First-principles data

With HSE06, we obtain for Sr2ZrPdO6 (space group Fm-3m) a computed bandgap energy of 3.07 eV.
With LDA, we obtain for Y3NiZn2Al3 (space group No. 189) a near-Fermi-level density of states (DOS, window half-width ≈ 0.2 eV) of 0.707 states/eV per atom.
With HSE06, we obtain for NaBiAg2Cl6 (space group No. 146) (at p = 6 GPa) an a of 6.934 Å, a lattice parameter c of 16.30 Å, a volumetric mass density of 4.847 g/cm³, an average nearest-neighbor distance of 2.552 Å and an average Bi-site bond length (6 nearest neighbors) of 2.667 Å.
With r²SCAN, we obtain for Nb5Te4 (space group No. 87) (under uniaxial strain of +1% in the [001] direction) an average volume per atom of 22.2 Å³/atom. In the lab, unstrained Nb5Te4 (I4/m) shows a volume of 21.63 Å³/atom (diffraction).
Calculations on Sn7S5SeTe (space group No. 160) with MACE-MPA-0 (machine-learned potential) yield an average volume per atom of 26.5 Å³/atom.
With rev-vdW-DF2, we obtain for CrAs2Se6 (space group No. 146) (+0.8% equibiaxial strain in (0001)) an a of 6.410 Å, a lattice parameter c of 19.85 Å, a volumetric mass density of 4.767 g/cm³, an average nearest-neighbor distance of 2.419 Å, a minimum distance from As to its nearest neighbors of 2.403 Å and a longest As–X distance (X = first-shell neighbor) of 2.430 Å.
Calculations on CaTiBr5 (space group No. 15) with SevenNet-0 (machine-learned potential) yield a formation energy per atom of -1.62 eV atom⁻¹.
With HSE06, we obtain for RaAg2SiSe4 (space group No. 23) an average electron effective mass of 0.20 mₑ.
Calculations on Zn2GaAl (space group No. 12) (+1.2% equibiaxial strain in (001)) with r²SCAN (remark: doubtful) yield a ΔE vs. the undeformed cell of 2.073 meV per atom.
Calculations on Nb3P4 (space group No. 71) with PBEsol yield a near-Fermi-level density of states (DOS, window half-width ≈ 0.2 eV) of 0.433 states/eV per atom.
With SevenNet-l3i5 (machine-learned potential), we obtain for Ca2ZrPt7P3 (space group No. 119) a GH of 30.99 GPa, a Young's modulus (Voigt–Reuss–Hill average) of 86.95 GPa, a C11 of 180.9 GPa, a C12 of 124.8 GPa, a C13 of 131.1 GPa and a C33 of 215.7 GPa.
Calculations on Hg3BeTe4 (space group R3m) with PBEsol yield an average volume per atom of 31.4 Å³/atom.
Calculations on Sc3TiP2 (space group No. 194) (at p = 6 GPa) with HSE06 yield a computed bandgap energy of 0.00 eV.
With HSE12s, we obtain for SrFeCr2O8 (space group P-3m1) (+2% uniaxial strain along [11-20]) a computed bandgap energy of 0.00 eV.
With B1WC, we obtain for CO2 (carbon dioxide) (space group No. 60) a computed lowest direct band-gap energy E_dir of 8.311 eV.
With HSE06, we obtain for Ni5LiP (space group No. 123) (under uniaxial strain of +4.5% in the [110] direction) (remark: doubtful: the cells may be in different spin or electronic states, so their differences needn't come from the stated change) a near-Fermi-level density of states (DOS, window half-width ≈ 0.2 eV) of 0.311 states/eV per atom, a spin polarization around the Fermi energy of -14.67 %, a maximum atom-resolved spin moment of 0.947 μ_B, a ΔE vs. the undeformed cell of -6.052 meV per atom and a σ (uniaxial, tension positive) of 7.127 GPa.
With r²SCAN, we obtain for LaTaO4 (lanthanum tantalate) (space group No. 88) an average volume per atom of 14.1 Å³/atom. Measurements on LaTaO4 (Cmc21) find a volume of 13.61 Å³/atom (diffraction).
With r²SCAN, we obtain for Zn2PtO4 (space group No. 65) an average volume per atom of 11.5 Å³/atom.
With r²SCAN, we obtain for Pb2Sc2O5 (space group No. 12) a volumetric mass density of 6.890 g/cm³, an average nearest-neighbor distance of 2.101 Å, an a of 11.69 Å, a b-axis length of 4.148 Å, a lattice parameter c of 5.995 Å and a β angle of the conventional unit cell of 104.4 deg.
Calculations on K2CaH4 (space group No. 139) with TPSS yield an average electron effective mass of 0.93 mₑ.
With HISS, we obtain for FeMnCo2Pd8 (space group No. 162) a total magnetic moment per atom of 1.10 μ_B/atom.
With LDA, we obtain for CrIrTe (space group No. 63) a R at 589 nm of 53.83 %, a n(589 nm) of 4.815, an imaginary part of the refractive index at 589 nm of 2.810, a n(193 nm) of 1.615 and an imaginary part of the refractive index at 193 nm of 1.980.
With LDA, we obtain for Ni9InSn2 (space group P4/mmm) a near-Fermi-level density of states (DOS, window half-width ≈ 0.4 eV) of 1.087 states/eV per atom and a maximum atom-resolved spin moment of 0.001 μ_B.
Calculations on FeMoB2 (space group No. 38) with SevenNet-0 (machine-learned potential) yield a GH of 52.69 GPa, a Young's modulus (Voigt–Reuss–Hill average) of 147.7 GPa, a Voigt-Reuss-Hill Poisson ratio ν_VRH of 0.402, a longitudinal wave speed cL in a polycrystal of 6.491 km s⁻¹, a vt (polycrystal) of 2.631 km s⁻¹ and a Debye temperature from elastic constants of 419.4 K.
Calculations on Au3PO4 (space group P-43m) with MS0 yield an average volume per atom of 14.7 Å³/atom.
With r2SCAN+D3(BJ), we obtain for C28H22O2S4 (space group No. 14) (at p = 1.5 GPa) (remark: doubtful: two programs disagree under rVV10) an average electron effective mass of 1.97 mₑ.
Calculations on W2O5 (tungsten pentoxide) (space group No. 15) (-1% equibiaxial strain in (001)) with AM05 yield a computed bandgap energy of 0.00 eV.
Calculations on Ca2FeO3Br (space group No. 129) with HSE06+D3(BJ) (remark: not the ground state) yield a total magnetic moment per atom of 0.71 μ_B/atom.
With PET-MAD-S 1.6+D3(BJ) (machine-learned potential), we obtain for Cd2SiGeP3As (space group No. 1) an average volume per atom of 22.1 Å³/atom.
Calculations on BaZn2Si2O7 (space group Cmcm) with PET-OMAD-S (machine-learned potential) yield an average volume per atom of 14.0 Å³/atom. When BaZn2Si2O7 (Cmc21) is measured, the volume is 13.93 Å³/atom (diffraction).
Calculations on Pt4Co4Al (space group No. 139) with PBEsol yield an average volume per atom of 12.9 Å³/atom.
With HSE06+D3, we obtain for C13H12N2O2 (space group No. 2) an average volume per atom of 9.5 Å³/atom. As measured, C13H12N2O2 (P-1) has a volume of 10.06 Å³/atom (298 K, diffraction).